Simulation summary

monoclinic ordered GeSe0.25Te0.75 in Pm, -1.6% uniaxial strain parallel to [100] by r2SCAN (remark: doubtful: the cells may differ in a second way, such as a distortion that only some of them made, so their differences needn't come from the stated change) => mean electron effective mass 0.15 m_e
pentaerythritol (C5H12O4), at a pressure of 4 GPa by rVV10 => mean electron effective mass 0.81 m_e
Ba2Al2O5 in P4/mmm, at 5 GPa by r2SCAN => mean electron effective mass 0.68 m_e
hexagonal diamond Si, shear strain of +2.25% between the [11-20] and [0001] directions by sX-LDA (remark: doubtful) => mean electron effective mass 0.26 m_e; vs lab value: unstrained Si (Fd-3m): electron mass 0.26 mₑ (a conductivity mass)
hexagonal rubidium thallium scandium selenide (RbTlSc2Se4) in P-6m2 by PBEsol => mean electron effective mass 0.75 m_e
cubic cesium scandium fluoride (Cs3ScF6) in Fm-3m, constrained to the Cs3TbF6 lattice by r2SCAN => mean electron effective mass 0.49 m_e
monoclinic Pb2CN2Cl2 in C2/m by HLE17 (remark: doubtful) => mean electron effective mass 0.90 m_e
K2NiF4-type Ca2GeO4, ε_biax = +0.75% in the (100) plane by PBEsol => mean electron effective mass 0.42 m_e